Computed values

At the DFT (PBE) level, a sheet of ZrTe2 (+1.5% biaxial strain in its plane) shows a DOS near E_F (about ±0.2 eV) of 0.247 states/eV per atom and a mean in-plane 2D stress (positive = tensile) of 0.708 N/m. At the PBE+D3(BJ) level, AgNS₂ (space group Imm2) (P = 4 GPa) shows an average volume per atom of 15.7 Å3/atom. According to PBE0, BaPbSn₂O₆ (space group P4/mmm) (+1% [001] uniaxial strain) has a calculated energy gap of 3.39 eV. At the GLLB-SC level, BST 50/50 (space group P4/mmm) shows a calculated energy gap of 3.73 eV. Experiment gives Ba0.5Sr0.5TiO3 (alloy, Pm-3m) an optical gap of 3.2 eV (film, spin-coated at 8000 rpm on Si, annealed at 850 C, Tauc plot from reflectance). At the DFT (PBEsol) level, Ta₄Ti₃C₇ (space group Cm) ((001)-plane biaxial strain: -3%, cell clamped out of plane) shows a mean nearest-neighbour (NN) spacing of 2.110 angstrom, a minimum first-shell distance around C of 2.077 angstrom and a first-shell C bond distance (max.) of 2.200 angstrom. According to r2SCAN meta-GGA, In₇GaPSb₇ (space group Cm) has an average volume per atom of 33.1 Å3/atom. According to PET-OMat-S (machine-learned potential), Sb10Te3 (space group R-3m) (-1.5% biaxial strain in the (0001) plane) has an average volume per atom of 32.6 Å3/atom. In experiments on unstrained Sb10Te3 (R-3m), the volume is 30.84 Å³/atom (293 K, diffraction). According to DFT (PBEsol), chalcopyrite beryllium silicon nitride (space group I-42d) (uniaxial ε_[001] = +1.6%, ε_⊥ = 0) has a direction-averaged hole mass m_h (harmonic mean) of 0.842 mₑ, a strain energy E_s of 2.569 meV per atom and a σ (uniaxial, tension positive) of 6.384 GPa.